Calculated properties

We ran rev-vdW-DF2 on trigonal LaAlSi2 in P-3m1 and found that its computed band gap is 0.00 eV.
When cinnabar-type mercury(II) selenide is calculated with HSE06+D3(BJ), the mean electron mass is 0.47 m_e. Experimentally, HgSe (zinc blende, F-43m) has an electron mass of 0.03 m_e.
We ran TM on BaLa2Ir in R-3m (+1% biaxial strain in the (0001) plane) (remark: doubtful) and found that its mean Fermi velocity is 2.858 10⁵ m/s.
When hexagonal Sc3Ga in P63/mmc is calculated with rMS-RPBEl, the volume is 21.7 Å³/atom.
When σ-Ni2P2O7 in P21/c is calculated with DFT-r2SCAN (remark: not the ground state), the mean distance from the Ni site to its 4 nearest neighbours is 2.048 Å.
We ran DFT-PBEsol on monoclinic Cs4MgCdSn2 in Cm and found that its computed band gap is 0.23 eV.
We ran DFT-r2SCAN on ilmenite-type calcium metastannate and found that its shear modulus (Hill average) is 61.70 GPa, its Young's modulus (Hill average) is 161.1 GPa, its elastic constant C11 is 253.7 GPa, its elastic constant C12 is 127.4 GPa and its elastic constant C13 is 82.02 GPa. Experiment gives CaSnO3 (Pnma) a shear modulus of 88 GPa (powder, ultrasonic interferometry).
We ran WC on rhombohedral TlInMnSnI6 in R3 (remark: doubtful: it includes the strain energy of another functional's geometry) and found that its energy of formation is -0.58 eV/atom.
We ran rMS-RPBEl on cubic Mo12Al3Ir in Fm-3 (constrained to the Mo12Co3Ir lattice) and found that its density of states within about 0.4 eV of the Fermi level is 0.674 states/eV per atom.
We ran PET-OMat-S (machine-learned potential) on tetragonal CdBe2HgS4 in I-42m and found that its bulk modulus is 68 GPa.
We ran rev-vdW-DF2 on monoclinic Al2SeSCl2 in Pm and found that its mean electron mass is 0.31 m_e.
When cubic Sc6LuGaO in F-43m is calculated with DFT-r2SCAN, the density of states within about 0.2 eV of the Fermi level is 0.622 states/eV per atom.
When diboron trioxide-I (initialized in the P31 phase) is calculated with DFT-r2SCAN, the volume is 9.1 Å³/atom. Experimentally, it has a volume of 9.05 Å³/atom (diffraction).
We ran optB88-vdW on hexagonal U2Nb in P6/mmm and found that its density of states within about 0.2 eV of the Fermi level is 1.610 states/eV per atom and its mean Fermi velocity is 2.214 10⁵ m/s.
When Ni3Sb2 in Ibam is calculated with PBEsol+DMFT, the computed band gap is 0.00 eV.
When cubic BaSrTiRuO6 in F-43m is calculated with DFT-PBEsol, the net moment is 0.20 μB/atom.
When monoclinic Cr3Hf2Ta3C8 in P2/m (+1.5% axial strain in the [001] direction) is calculated with DFT-HSE06, the computed band gap is 0.00 eV.
We ran DFT-PBEsol on NaTbO2 in C2/m (P2/m order with 50% unlike pairs) and found that its density is 6.401 g/cm³ and its mean distance to the nearest neighbour is 2.351 Å.
We ran PET-OMat-S (machine-learned potential) on trigonal Al3NiRu in P3m1 and found that its lowest optical phonon at the zone centre (negative if imaginary) is 182.0 cm⁻¹.
When orthorhombic Ag2Sn in Cmcm is calculated with PET-OMAD-S (machine-learned potential), the volume is 19.0 Å³/atom.
We ran evGW@r²SCAN on rhombohedral Ga3AlN3P in R3m (under biaxial strain of -1% in the (0001) plane) and found that its computed smallest direct gap is 1.094 eV.
When tetragonal Ca2NiGa3Al4 in P-4m2 is calculated with WC, the energy of formation is -0.35 eV/atom.
We ran PBE+U on tetragonal Sr3CdV4O12 in P4/mmm and found that its net moment is 0.00 μB/atom.
We ran vdW-DF3-opt2 on TiS in P-6m2 (at 8 GPa) and found that its density of states within about 0.2 eV of the Fermi level is 0.172 states/eV per atom and its mean Fermi velocity is 2.267 10⁵ m/s.
When hexagonal tungsten(IV) sulfide (WS2) in P-6m2 (under biaxial strain of -0.75% in the (0001) plane) is calculated with HSE06+D3, the strain normal to the (0001) plane is 0.215 %.
When tetragonal YbCo2Ga2 in I4/mmm (under biaxial strain of -2% in the (001) plane) is calculated with DFT-PBEsol, the energy relative to the unstrained cell is 4.238 meV/atom and the mean in-plane stress, positive in tension is -1.929 GPa.
When rhombohedral In3Se4 in R-3m (-3.6% axial strain in the [1-100] direction) is calculated with rVV10, the density of states within about 0.2 eV of the Fermi level is 0.189 states/eV per atom, the energy relative to the unstrained cell is 7.312 meV/atom and the uniaxial stress, positive in tension is -2.482 GPa.
We ran DFT (LDA) on monoclinic Sr2ZnO2I2 in C2/m and found that its lowest optical phonon at the zone centre (negative if imaginary) is 60.56 cm⁻¹.
When tetragonal AuZn2Pd in P4/mmm is calculated with DFT-PBEsol, the density is 12.41 g/cm³, the mean distance to the nearest neighbour is 2.640 Å, the lattice constant a is 3.076 Å, the lattice constant c is 6.140 Å and the mean distance from the Pd site to its 8 nearest neighbours is 2.617 Å.
When tetragonal strontium hafnium oxide (-1.5% axial strain in the [110] direction) is calculated with SCAN+rVV10, the energy relative to the unstrained cell is 2.941 meV/atom and the uniaxial stress, positive in tension is -4.516 GPa.
We ran DFT-r2SCAN on Ba2TlPCl2 in P-6m2 and found that its volume is 34.8 Å³/atom.
When orthorhombic NbWRuNi5 in Pmm2 (under biaxial strain of -3% in the (001) plane) is calculated with PET-OMat-S (machine-learned potential), the energy relative to the unstrained cell is 21.27 meV/atom and the mean in-plane stress, positive in tension is -9.474 GPa.